Simulation summary

- Ca4NPTe (space group Cmcm): r2SCAN meta-GGA formation energy -1.43 eV/atom
- HgGaSe (space group P-6m2): TPSS (remark: doubtful: it includes the strain energy of another functional's geometry) formation energy -0.30 eV/atom
- ZnHg4Se5 (space group I-4): r2SCAN meta-GGA formation energy -0.37 eV/atom
- KAlO2 (space group P63/mmc): DFT (PBEsol) formation energy -2.47 eV/atom [experiment: KAlO2 (Pbca): formation enthalpy -1141 kJ/mol (298 K)]
- Ca4CdTe5 (space group I4/mmm): DFT (PBEsol) formation energy -1.36 eV/atom
- SrTiF6 (space group R-3m): PET-MAD-S 1.6 (machine-learned potential) formation energy -3.95 eV/atom
- NaAg3TiSe4 (space group P-43m): MS1 formation energy -0.68 eV/atom
- La2Au4Zn2GaSn (space group C222): DFT (PBEsol) formation energy -0.61 eV/atom
- Ti2GaGe3 (space group Amm2): PET-OMAD-S (machine-learned potential) formation energy -0.52 eV/atom
- PbCaF4 (space group P4/mmm): DFT (PBEsol) formation energy -3.14 eV/atom
- Pd2Ag2Al (space group I4/mmm): HSE06 hybrid DFT formation energy -0.60 eV/atom
- IrGa (space group Pnma): MS-B86bl (remark: doubtful: it includes the strain energy of another functional's geometry) formation energy -0.28 eV/atom [experiment: IrGa (Pm-3m): formation enthalpy -86.6 kJ/mol (give or take 0.019, by direct synthesis calorimetry)]
- Pd3MgCu2 (space group P-3m1): r2SCAN meta-GGA formation energy -0.19 eV/atom
- Cu2Ni2AgAuIn4 (space group Cm): PET-OMat-S (machine-learned potential) formation energy -0.09 eV/atom
- SnPbSeTe (space group Pmc21): TM (remark: doubtful: it includes the strain energy of another functional's geometry) formation energy -0.40 eV/atom
- TaNb3Sn2 (space group Amm2): PET-OMat-S (machine-learned potential) formation energy -0.11 eV/atom
- ZrTa2Al4 (space group I4/mmm): DFT (PBEsol) formation energy -0.36 eV/atom
- Cd6Te3S2Se (space group Cm): DFT (PBEsol) formation energy -0.48 eV/atom
- Mg2ZnO3 (space group Immm): DFT-LDA (remark: doubtful: it includes the strain energy of another functional's geometry) formation energy -2.63 eV/atom
- Rb2TaCl6 (space group Fm-3m): DFT-LDA formation energy -1.85 eV/atom [experiment: Rb2TaCl6 (phase not stated): formation enthalpy -1669 kJ/mol (single crystal, 298 K)]
- YRhC2 (space group Amm2): DFT (PBEsol) formation energy -0.38 eV/atom
- InCu3 (space group P-6m2): MACE-MPA-0 (machine-learned potential) formation energy 0.24 eV/atom
- NaAuGeSe2 (space group P2/c): OFR2 formation energy -0.40 eV/atom
- Na4H4TeSSe2 (space group Cm): HSE06 hybrid DFT formation energy -0.62 eV/atom
- PdCuIn4 (space group P4/mmm): HSE06 hybrid DFT (remark: doubtful: it includes the strain energy of another functional's geometry) formation energy -0.31 eV/atom
- SrPd2In (space group P63/mmc): r2SCAN+SOC formation energy -0.70 eV/atom
- MoWN (space group Pmmn): LAK (remark: doubtful: it includes the strain energy of another functional's geometry) formation energy -0.21 eV/atom
- Ga2Al3Sb5 (space group R3m): PET-OMat-S+D3(BJ) (machine-learned potential) formation energy -0.07 eV/atom
- LuTaO4 (space group Cmc21): HSE06 hybrid DFT formation energy -3.27 eV/atom
- Mg2Zn3S4Se (space group Imm2): DFT (PBEsol) formation energy -1.01 eV/atom
- HfNb3S8 (space group C2/m): DFT-LDA formation energy -1.50 eV/atom
- HfPtPdZn (space group I-4m2): AM05 formation energy -0.82 eV/atom